Calculated properties

Crystal & Space group & System & Functional & Remark & Result & observed \\
\hline
hexagonal MoW$_2$NbSe$_8$ & P-6m2 & ε$_{biax}$ = -4.5% in the (0001) plane & PBE+D3(BJ) & - & a 3.165 Å; unit-cell edge length c 25.91 Å; density 8.778 g/cm3; mean nearest-neighbour (NN) spacing 2.525 Å; shortest bond length from Se to its first coordination sphere 2.508 Å; maximum first-shell bond length around selenium 2.558 Å & - \\
TaSiC2 & P3m1 & -0.5% biaxial strain in the (10-10) plane & DFT (PBE) & - & density of states within about 0.4 eV of the Fermi energy 0.318 states/eV per atom; strain energy 0.998 meV/atom; mean in-plane stress (negative in compression) -2.166 GPa & - \\
trigonal WTaTi$_2$N$_4$ & P3m1 & ε$_{biax}$ = +3% in the (0001) plane & DFT (PBE) & - & density of states within about 0.2 eV of the Fermi energy 0.435 states/eV per atom & - \\
rutile (TiO$_2$) & - & under 6 GPa pressure & DFT (PBE) & - & calculated band-gap energy 1.84 eV & TiO2 (rutile, P42/mnm) at ambient pressure: band gap = 3.0 eV (bulk) \\
trigonal Zn$_2$MgO$_3$ & P-3m1 & - & r2SCAN+rVV10 & - & calculated band-gap energy 2.35 eV & Zn2MgO3 (alloy, P63mc): band gap = 3.99 eV (film, optical transmission) \\
cubic NiFeO$_2$ & Fd-3m & - & PW91 & not the ground state; doubtful: it includes the strain energy of another functional's geometry & formation energy -0.67 eV/atom & - \\
Al2B3N3P2 & Cm & at 15 GPa & DFT (PBE) & doubtful & electron band mass 0.50 m_e & - \\
monoclinic Li$_3$As$_2$SbO$_6$ & C2/m & - & PBE+U & - & m$_h$* (harmonic average over directions) 1.397 m_e & - \\
orthorhombic BeBr$_2$ & Ibam & under uniaxial strain of +3% in the [001] direction, other dimensions fixed & HSE06@PBE & - & calculated smallest direct gap 6.551 eV & - \\
zinc-blende SiGe & - & ε$_{biax}$ = -0.8% in the (110) plane & PET-MAD-S 1.6 (machine-learned potential) & without LO-TO splitting & highest phonon wavenumber at q = 0 (without LO–TO splitting) 420 cm-1 & Si0.5Ge0.5 (diamond-type random alloy, Fd-3m): highest zone-centre phonon = 490 cm⁻¹ (film, 300 K, Raman scattering) \\
rhombohedral Ni$_3$FeS$_8$ & R-3 & - & DFT (PBE) & - & density of states within about 0.4 eV of the Fermi energy 0.695 states/eV per atom & - \\
monoclinic Cr$_4$KCsAs$_4$ & C2/m & - & PET-OMat-S (machine-learned potential) & - & bulk modulus 48 GPa & - \\
orthorhombic B$_3$P$_2$N & Cmc2$_1$ & - & SevenNet-l3i5 (machine-learned potential) & doubtful: it relaxed to a cell whose proportions differ from the given one's by over 8% & average volume per atom 9.6 Å3/atom & - \\
hexagonal-diamond Ge & P6$_3$/mmc & - & DFT (LDA) & - & average volume per atom 22.2 Å3/atom & Ge (Fd-3m): volume = 22.63 Å³/atom (298 K, diffraction) \\
rhombohedral KNbO3 & R3m & - & DFT (r2SCAN) & - & calculated band-gap energy 2.82 eV & - \\
tetragonal SnHfSr$_2$O$_6$ & I4/m & ε$_{biax}$ = -1.5% in the (001) plane & DFT (PBEsol) & - & strain energy 6.041 meV/atom; mean in-plane stress (negative in compression) -4.657 GPa & - \\